Simulation summary

AuAsTe(001) slab (space group C2/m, no. 12), 19.7 Å slab / HSE12 (remark: doubtful: this k-mesh is coarse for a metal) / work function φ 4.67 eV
Al₅Nb₃ (space group P4/mmm, no. 123), iron dopant on an aluminum site (next to 6 Al and 6 Nb), site fraction 1/20 / HSE06 hybrid DFT / electronic density of states near the Fermi level (within about 0.4 eV) 0.315 states/eV per atom / degree of spin polarisation around EF -4.50 % / largest single-site spin moment (m_max) 3.011 Bohr magnetons
GdFeSi (space group P4/nmm) / BEEF-vdW / electronic density of states near the Fermi level (within about 0.4 eV) 0.892 states/eV per atom / degree of spin polarisation around EF -7.11 % / largest single-site spin moment (m_max) 6.865 Bohr magnetons
Al₄Cu₂NiRu (space group Amm2, no. 38) / r2SCAN meta-GGA / lattice parameter a 3.018 Å / b lattice parameter 5.751 Å / unit cell dimension c 11.69 Å
Co₂Sc₂Si(100) slab (space group Immm, no. 71), 3.8 Å slab / HSE06 hybrid DFT / computed bandgap 0.00 eV
AlCo₂Ti₃ (space group P4/mmm, no. 123) / MACE-MPA-0 (machine-learned potential) / VRH shear modulus G 57.21 GPa / Young's modulus (Voigt–Reuss–Hill average) 152.8 GPa / C11 230.3 GPa / C12 98.29 GPa / C13 124.8 GPa / C33 240.8 GPa
Ga₄SrBaO₈ (space group Imm2, no. 44), zinc dopant on a gallium site, site fraction 1/8 / r2SCAN meta-GGA / lattice parameter a 8.395 Å / b lattice parameter 9.312 Å / unit cell dimension c 5.274 Å / average of the 4 shortest interatomic distances from the doping site 1.916 Å / relative change in volume per atom 0.389 %
In₂S₃ (indium sulphide) (space group Cm, no. 8), isolated sheet, 1-layer / TPSS (remark: doubtful) / valence band maximum below the vacuum level 6.63 eV
Y2RuCo, (110) film, about 7 Å thick, with Fe for the outermost Co / GGA-PBEsol / work function φ 3.77 eV
TiNb2Ni3Cu3Al3 (space group Imm2) / r2SCAN meta-GGA / ρ 7.086 g/cm3 / mean nearest-neighbor separation 2.551 Å / lattice parameter a 4.215 Å / b lattice parameter 12.67 Å / unit cell dimension c 5.979 Å / mean separation ⟨d⟩ between titanium and its 8 closest neighbors 2.546 Å
magnetite (ferrosoferric oxide), chlorine dopant on an iron site (4-fold site), site fraction 1/12 / r2SCAN meta-GGA / energy of substitution 4.43 eV
In7GaSe5S3, sheet / GGA-PBEsol (remark: doubtful) / valence band maximum below the vacuum level 6.02 eV
Ru₅Mo₂(0001) slab (space group R-3m, no. 166), 15.5 Å slab / EV93 / computed bandgap 0.00 eV
AgSr₈(100) slab (space group I4/mmm, no. 139), 13.7 Å slab / MACE-MPA-0 (machine-learned potential) / γ_surf 0.23 J/m^2
GeBiTe₃ (space group P-31m, no. 162) / GW (G0W0@r2SCAN) / computed bandgap 0.84 eV
MnLaGe (space group P4/nmm, no. 129) / r2SCAN meta-GGA / electronic density of states near the Fermi level (within about 0.4 eV) 0.592 states/eV per atom / degree of spin polarisation around EF -45.96 % / largest single-site spin moment (m_max) 4.042 Bohr magnetons [lab value: ordered moment 2.41 μB (for Mn, 280 K, neutron powder diffraction)]
FePd2Ni6 (space group C2/m), (001) surface, 10.8 Å film / vdW-DF-cx / electronic density of states near the Fermi level (within about 0.2 eV) 1.229 states/eV per atom / degree of spin polarisation around EF -74.67 % / largest single-site spin moment (m_max) 2.873 Bohr magnetons
In₂Pt₄LaCa (space group P-6m2, no. 187), iron dopant on a platinum site (next to 3 Ca, 3 In, 1 La and 4 Pt), site fraction 1/16 / r2SCAN+rVV10 (remark: doubtful) / energy of substitution 2.11 eV
CuCo₅Ti₂ (space group I4/mmm, no. 139) / GGA-PBEsol / electronic density of states near the Fermi level (within about 0.4 eV) 1.046 states/eV per atom / degree of spin polarisation around EF -49.95 % / highest Gamma-point phonon wavenumber of the calculated cell 312.7 cm⁻¹ / largest single-site spin moment (m_max) 0.902 Bohr magnetons
monoclinic Y2O3 (space group C2/m), (001) surface, 5.6 Å film / HSE06 hybrid DFT / valence band maximum below the vacuum level 3.69 eV
Hf₂TeS₃Cl₄ (space group Cm, no. 8) / rev-vdW-DF2 / E_form -1.47 eV per atom
Zn₆CdPbSe₈ (space group P-42m, no. 111), neutral interstitial lithium, 32-atom cell, chemical potentials of the pure elements / rev-vdW-DF2 (remark: doubtful: it includes the strain energy of another functional's geometry) / defect formation enthalpy ΔHf -0.03 eV
SrP₃ (space group C2/m, no. 12) / OFR2 (remark: doubtful: it includes the strain energy of another functional's geometry) / E_form -0.73 eV per atom
Nb₂FeBa₃O₉ (space group P-3m1, no. 164), hafnium dopant on a niobium site, site fraction 1/6 / r2SCAN meta-GGA / degree of spin polarisation around EF -99.98 % / net spin magnetization integrated over the cell 13 Bohr magnetons / largest single-site spin moment (m_max) 3.766 Bohr magnetons